DFT results

Compound  Symmetry  System  Method  Remark  Result  expt.
Ga2S2Te  I4_1md, no. 109  -  HSE06  -  computed band gap 3.1 eV  -
CsMg2NaP2  P4mm, no. 99  -  LDA+SOC  -  heat of formation -0.6 eV/atom  -
CuGdGe2Mn  I-4m2, no. 119  -2.4% biaxial strain in the (100) plane  SevenNet-l3i5 (machine-learned potential)  without LO-TO splitting  highest Γ-point phonon frequency 230 cm⁻¹  -
Cs3HO4S  P-43m, no. 215  -  r²SCAN  -  min. optical phonon freq. at Γ (imag. as negative) -30.63 cm⁻¹  -
fcc Al  -  -3.6% uniaxial strain along [111]  r²SCAN  -  in-plane ρλ product 5.173 10⁻¹⁶ Ω m²; ρλ along the c-axis 5.827 10⁻¹⁶ Ω m²  -
GeO8Sn3  Pmmm, no. 47  -  rev-vdW-DF2  -  cell volume per atom 12 Å^3/atom  -
Al2RuY  Cmcm, no. 63  -  r²SCAN  -  min. optical phonon freq. at Γ (imag. as negative) 85.83 cm⁻¹  -
Ga2MgO4  Cmcm, no. 63  -  LDA  -  computed min. direct gap 3.038 eV  -
Fe2Pd2ScZr3  I4mm, no. 107  -  vdW-DF-cx  -  magnetization M 0.2 μB per atom  -
Mn2N  P63/mmc  +3.6% biaxial strain in the (0001) plane, other dimensions held  r²SCAN  without LO-TO splitting  highest Γ-point phonon frequency 521 cm⁻¹  -
SrCa4CdSe6  C2/m  -1.2% biaxial strain in the (010) plane  HSE06  -  computed min. direct gap 2.926 eV  -
KCsLiVTe4  I-4  -  PET-MAD-S 1.6+D3(BJ) (machine-learned potential)  -  G_VRH 6.41 GPa; E_Hill 16.96 GPa; elastic tensor component C11 33.71 GPa; elastic tensor component C12 11.26 GPa; elastic tensor component C13 8.77 GPa; elastic tensor component C33 21.89 GPa  -
SbTeY2  R3m, no. 160  -  GGA-PBEsol  -  elastic tensor component C13 49.13 GPa; elastic tensor component C33 115.9 GPa; elastic tensor component C44 51.31 GPa; Drude plasma energy ħω_p averaged over directions 2.975 eV; intraband plasma frequency ωp (E ∥ ab) 3.363 eV; c-axis Drude plasma frequency 1.986 eV  -
Rb2KAlF6  P-3m1  -  GGA-PBEsol  -  incompressibility 14 GPa  -
stannite Cu2HgSiTe4  -  -  r²SCAN  -  cell volume per atom 28 Å^3/atom  -
MgO4Zn3  Cmmm, no. 65  -0.8% uniaxial strain along [100]  TASK  -  computed band gap 2.9 eV  MgO4Zn3 (alloy, P63mc): band gap 3.83 eV (film, optical absorption)
Br4In3Tl  Cmmm, no. 65  -  GGA-PBEsol  doubtful  mean high-frequency relative permittivity 6.780; mean long-wavelength refractive index 2.604  -
CHf3P2  Immm, no. 71  -  MACE-MPA-0 (machine-learned potential)  -  incompressibility 138 GPa  -
layered hexagonal MgMoN2  -  -  r²SCAN  without LO-TO splitting  highest Γ-point phonon frequency 794 cm⁻¹  -
NaO3  P2_1, no. 4  -  GGA-PBEsol  -  min. optical phonon freq. at Γ (imag. as negative) 71.66 cm⁻¹  -
C2InMo4Zn  P-6m2, no. 187  -  GGA-PBEsol  -  incompressibility 193 GPa  -
Si7Sn  P-4m2, no. 115  -  LAK  -  cell volume per atom 22 Å^3/atom  -
AlB2-type VB2  P6/mmm  +1.5% uniaxial strain along [0001]  r²SCAN  -  ⟨ε⊥⟩ -0.213 %  -
Pb6S5Se  P-3m1, no. 164  -  HSE06  -  min. optical phonon freq. at Γ (imag. as negative) 21.78 cm⁻¹  -